[r2SCAN] RbInBiH in P3m1: atomic volume = 31.2 A^3/atom
[r2SCAN] In4Au4TeSe7 in Pm: hole effective mass (harmonic mean over directions) = 0.504 m₀, E_mix (ref. AuInTe2 and AuInSe2, both I-42m) = 3.090 meV/atom
[r2SCAN+rVV10] (010) BiMnCa2O6 surface in C2/m, 5.6 Å film (remark: not the ground state): ionisation energy = 5.39 eV
[SevenNet-l3i5+D3(BJ) (machine-learned potential)] β-NaFeO2-type ZnGeN2: atomic volume = 11.5 A^3/atom [experiment: volume 11.40 Å³/atom (diffraction)]
[PBEsol] Pb5S3Se2 in I4/mmm: atomic volume = 26.8 A^3/atom
[PBEsol] YCoGa in P31m, In substituting for Ga, 1 in 9 (remark: doubtful: the cells may differ in a second way, such as a distortion that only some of them made, so their differences needn't come from the stated change): density of states within about 0.4 eV of the Fermi energy = 0.827 states/eV per atom
[PBEsol] (10-10) Bi2AgPt surface in P-3m1, 7.7 Å film (remark: doubtful): work function φ = 4.25 eV
[PBEsol] Ba4Sr4Ca5 in I4/m: density of states within about 0.4 eV of the Fermi energy = 1.578 states/eV per atom, G_Hill = 5.04 GPa, VRH Young's modulus = 13.35 GPa, stiffness matrix element C11 = 15.45 GPa, stiffness matrix element C12 = 9.96 GPa, stiffness matrix element C13 = 12.24 GPa
[HSE06] Cu2SnBr6, sheet: calculated widest DOS gap near the Fermi level EF = 2.864 eV, calculated E_LUMO − E_HOMO = 1.544 eV
[r2SCAN+SOC] InPdPtZr in F-43m, neutral Pd vacancy, 32-atom cell, from the pure elements (remark: doubtful: it includes the strain energy of another functional's geometry): E_form = 0.79 eV
[SevenNet-l3i5 (machine-learned potential)] Mn2PtNi9 in Cmmm: atomic volume = 11.4 A^3/atom
[HSE06] Ir2SrSi2 in I4/mmm, neutral Ir self-interstitial, 25-atom cell: density of states within about 0.4 eV of the Fermi energy = 0.188 states/eV per atom